DFT results

At the r2SCAN+U level, Cu7Co17O32 in P-4m2 shows a volume of 9 Å³ per atom.
At the r2SCAN+rVV10 level, CoGeMoSe6 in P2_1/c shows a volume of 23 Å³ per atom.
According to r2SCAN, La2NiO5 in C2/c has a volume of 13 Å³ per atom.
According to r2SCAN+U+rVV10, CrTiF8 in P-1 has a volume of 12 Å³ per atom.
At the r2SCAN level, Ca3Ag4Si3 in Immm shows a volume of 21 Å³ per atom.
According to r2SCAN+rVV10, thallous oxide (Tl2O) in P-3m1 has a volume of 23 Å³ per atom. In the lab, Tl2O (R-3m) shows a volume of 22.51 Å³/atom (diffraction).
According to r2SCAN+rVV10, Au2SnMoS6 in P-1 has a volume of 21 Å³ per atom.
According to r2SCAN, Cu4MgO3 in Pm has a volume of 11 Å³ per atom.
At the r2SCAN level, BaCoTe3 in P2_1/c shows a volume of 32 Å³ per atom.
According to r2SCAN+rVV10, Au5Ge2As3 in P1 has a volume of 20 Å³ per atom.
According to HSE06, La2TiVO6 in C2/m has a volume of 12 Å³ per atom.
According to r2SCAN, alpha-silver antimony disulfide in C2/c has a volume of 24 Å³ per atom. Measurements on it find a volume of 23.17 Å³/atom (diffraction).
At the SCAN level, cesium monosilicide (CsSi) in I4_1/acd shows a volume of 37 Å³ per atom. In experiments on CsSi (P-43n), the volume is 38.53 Å³/atom (293 K, diffraction).
At the r2SCAN level, V5Mn2Zn3 in P4/mmm (spin-unpolarized) shows a volume of 13 Å³ per atom.
According to r2SCAN+rVV10, In2SbSe5 in Pm has a volume of 28 Å³ per atom.
At the r2SCAN level, α-Rh2As shows a volume of 15 Å³ per atom.